DFT results

crystal & symmetry & case & functional & remark & V/N [Å3/atom] & observed \\
\hline
ReO3-type WO$_{3}$ & - & -1.6% uniaxial strain along [001] & DFT-PBEsol & - & 13.6 & unstrained WO3 (P21/c): volume 13.22 Å³/atom (diffraction) \\
RuCo$_{2}$NiSi$_{8}$ & Cm & at 12 GPa & GFN1-xTB (tight binding) & - & 13.6 & - \\
Ca$_{5}$OTe$_{4}$ & I4/mmm & - & SevenNet-l3i5 (machine-learned potential) & - & 29.8 & - \\
WSTe & P-6m2 & - & rev-vdW-DF2 & - & 21.4 & - \\
ScCoO$_{3}$ & P6$_{3}$/mmc & at 3 GPa & PET-OMat-S (machine-learned potential) & - & 10.9 & - \\
TaV$_{2}$MoSi$_{4}$ & Pmmm & at 4 GPa & DFT-PBEsol & - & 13.5 & - \\
rock-salt TbAs & - & - & DFT-PBEsol & - & 23.9 & volume 24.73 Å³/atom (diffraction) \\
HfZrVRe3 & P63mc & +1.5% biaxial strain in the (0001) plane & DFT-PBE & - & 17.4 & - \\
ordered Sn$_{0.5}$Ge$_{0.5}$C$_{7}$ & P$\bar{4}$m2 & +0.5% biaxial strain in the (001) plane & DFT-r2SCAN & - & 7.7 & - \\
NbWSSe$_{3}$ & P3m1 & - & GFN1-xTB (tight binding) & doubtful: it relaxed to a cell whose proportions differ from the given one's by over 8% & 17.8 & - \\
LaAl$_{2}$Ge$_{2}$ & P$\bar{3}$m1 & -0.75% biaxial strain in the (0001) plane & DFT-PBEsol & - & 21.8 & unstrained LaAl2Ge2 (P-3m1): volume 22.43 Å³/atom (diffraction) \\
Lu$_{4}$Ti$_{3}$O$_{12}$ & R$\bar{3}$ & at 4 GPa & MACE-MPA-0 (machine-learned potential) & - & 11.0 & - \\